{"compound": "LaNi₃B₂", "space_group": "P6/mmm", "method": "DFT-r2SCAN", "remark": "the magnetic order is undecided", "highest magnetic moment on any atom [μB]": 0.13, "magnetization [T]": 0.07, "spin polarization ratio at the Fermi energy (absolute value) [%]": 6, "energy advantage of parallel spin alignment over the best alternative arrangement [meV per magnetic atom]": 2}
{"compound": "FeF2", "space_group": "C2/m", "method": "r2SCAN+U", "total magnetic moment per atom [μB per atom]": 0.27, "measured": "FeF2 (amorphous): saturation moment per atom 1.3 μB (film, approximate; saturated at high field, below 21 K, magnetization)"}
{"compound": "Sr₂CrO₃", "space_group": "Immm", "method": "r2SCAN+U+rVV10", "mass per unit volume [g/cm³]": 5.20, "E_hull (compound itself excluded from the hull) [meV/atom]": 4}
{"compound": "CsAg₂I₃", "space_group": "P4̄m2", "method": "r2SCAN+rVV10", "formation energy per atom [eV atom⁻¹]": -0.77}
{"compound": "BaFe₂N₂", "space_group": "I4/mmm", "method": "DFT-r2SCAN", "highest magnetic moment on any atom [μB]": 2.61, "magnetization [T]": 0.00, "spin polarization ratio at the Fermi energy (absolute value) [%]": 0.0, "energy advantage of parallel spin alignment over the best alternative arrangement [meV per magnetic atom]": -389.9}
{"compound": "La3Cu3As4", "space_group": "R-3m", "method": "r2SCAN+rVV10", "formation energy per atom [eV atom⁻¹]": -1.09}
{"compound": "LuPd₂Si₂", "space_group": "I4/mmm", "method": "DFT-r2SCAN", "mass per unit volume [g/cm³]": 8.93, "E_hull (compound itself excluded from the hull) [meV/atom]": -53, "cohesive energy of the solid [eV atom⁻¹]": 5.28, "DOS(EF) [per eV per atom]": 0.42}
{"compound": "zinc-blende CoO", "space_group": "F-43m", "method": "r2SCAN+U", "total magnetic moment per atom [μB per atom]": 0.00}
{"compound": "KCrO₂", "space_group": "P6₃mc", "method": "DFT-PBE", "cell volume per atom [Å^3/atom]": 12.3, "measured": "KCrO2 (R-3m): volume 11.97 Å³/atom (diffraction)"}
{"compound": "NaLiV2Cl6", "space_group": "R3", "method": "DFT-r2SCAN", "total magnetic moment per atom [μB per atom]": 0.00}
{"compound": "TiNiBe", "space_group": "Cmcm", "method": "DFT-r2SCAN", "remark": "the magnetic order is undecided", "total magnetic moment per atom [μB per atom]": 0.15}
{"compound": "Ba₂Mn₂CuAlP₄", "space_group": "P4₂/nmc", "method": "DFT-r2SCAN", "formation energy per atom [eV atom⁻¹]": -0.96}
{"compound": "NaMn₃O₄", "space_group": "C2/m", "method": "PBEsol+DMFT at 600 K, paramagnetic", "largest equal-time local moment ⟨m_z²⟩^(1/2) from dynamical mean-field theory (DMFT) [μB]": 4.74, "DMFT long-time local moment along one axis in the paramagnetic state, maximum over sites [μB]": 4.7, "band gap of the paramagnetic state from DMFT [eV]": 0.0}
{"compound": "V₃OsBe₃", "space_group": "P6mm", "method": "DFT-r2SCAN", "total magnetic moment per atom [μB per atom]": 0.24}
{"compound": "LuSbO₄", "space_group": "I4₁md", "method": "DFT-r2SCAN", "shear elastic modulus [GPa]": 74, "Young's modulus [GPa]": 195}
{"compound": "NdThOs3Si3", "space_group": "P4/nmm", "method": "DFT-PBEsol", "formation energy per atom [eV atom⁻¹]": -0.72}